First-principles data

tetragonal NiFeTi2 (P4/mmm) by r2SCAN meta-GGA -> ΔHf -0.28 eV atom⁻¹; vs experiment: NiFeTi2 (alloy, Pm-3m): formation enthalpy -0.3545 eV/atom (300 K, solution calorimetry in liquid Al)
tetragonal MoScGe (P4/nmm) by r2SCAN meta-GGA -> ΔHf -0.56 eV atom⁻¹
Fr2AgAlCl6 (Fm-3m) by r2SCAN+rVV10 -> ΔHf -1.86 eV atom⁻¹
tetragonal InNiFe2N (P4/mmm) by r2SCAN meta-GGA -> ΔHf -0.07 eV atom⁻¹
rhombohedral VSc3Na4Se8 (R-3m) by r2SCAN meta-GGA -> ΔHf -1.66 eV atom⁻¹
rhombohedral Zr2PSe2 (R-3m) by r2SCAN+rVV10 -> ΔHf -1.57 eV atom⁻¹
hexagonal Pd2La (P6/mmm) by r2SCAN meta-GGA -> ΔHf -0.77 eV atom⁻¹
orthorhombic Al4La3 (Immm) by r2SCAN meta-GGA -> ΔHf -0.45 eV atom⁻¹
orthorhombic Pd3Zr2Si4 (Cmce) by r2SCAN meta-GGA -> ΔHf -0.75 eV atom⁻¹
orthorhombic PuPdSrSe3 (Cmcm) by r2SCAN meta-GGA -> ΔHf -1.64 eV atom⁻¹
monoclinic MnNiDy2O6 (P21/c) by r2SCAN+U -> ΔHf -2.90 eV atom⁻¹
monoclinic RaTlNaO3 (C2/c) by r2SCAN meta-GGA -> ΔHf -1.68 eV atom⁻¹
KMgPO4·6H2O (Pmn21) by r2SCAN+rVV10 -> ΔHf -1.56 eV atom⁻¹; vs experiment: formation enthalpy -3724.3 kJ/mol for KMgPO4(H2O)6 (298 K)
Pd8CuGe2 (Immm) by r2SCAN meta-GGA -> ΔHf -0.32 eV atom⁻¹
Ag5CuCl8 (I-4) by r2SCAN+U+rVV10 -> ΔHf -0.60 eV atom⁻¹
rhombohedral CoW3P6O24 (R3) by r2SCAN+U -> ΔHf -2.28 eV atom⁻¹
tetragonal TiYAsO (P4/nmm) by r2SCAN meta-GGA -> ΔHf -2.23 eV atom⁻¹
triclinic Al8Fe3Mg9Si12O48 (P1) by r2SCAN+U -> ΔHf -3.08 eV atom⁻¹
orthorhombic Ti6C4Bi (Cmcm) by r2SCAN meta-GGA -> ΔHf -0.78 eV atom⁻¹
tetragonal GaZn2Ti9 (P4/mmm) by r2SCAN meta-GGA -> ΔHf -0.19 eV atom⁻¹
monoclinic PuNiHgO6 (C2/c) by r2SCAN+U -> ΔHf -1.52 eV atom⁻¹
monoclinic CdRb2P2S6 (P21/c) by r2SCAN+rVV10 -> ΔHf -0.89 eV atom⁻¹
monoclinic KRbSiS3 (C2/m) by r2SCAN+rVV10 -> ΔHf -1.32 eV atom⁻¹
rhombohedral Ce2TeF4 (R-3m) by r2SCAN+U -> ΔHf -3.86 eV atom⁻¹
trigonal NdSrCsBr6 (P-31c) by r2SCAN+rVV10 -> ΔHf -2.19 eV atom⁻¹
monoclinic SnP4O12 (C2/c) by r2SCAN meta-GGA -> ΔHf -2.17 eV atom⁻¹
Ti5ZnBi2 (I4/mcm) by r2SCAN meta-GGA -> ΔHf -0.24 eV atom⁻¹
monoclinic Mn3RbO8 (C2/m) by r2SCAN+U -> ΔHf -1.45 eV atom⁻¹
Sc4Ir2PdZn (R-3m) by r2SCAN meta-GGA -> ΔHf -0.91 eV atom⁻¹
cubic ZnAgPdSc (F-43m) by r2SCAN meta-GGA -> ΔHf -0.49 eV atom⁻¹
monoclinic Sn2CuLa2 (C2/m) by r2SCAN meta-GGA -> ΔHf -0.73 eV atom⁻¹
triclinic HoPSe4 (P-1) by r2SCAN+rVV10 -> ΔHf -0.98 eV atom⁻¹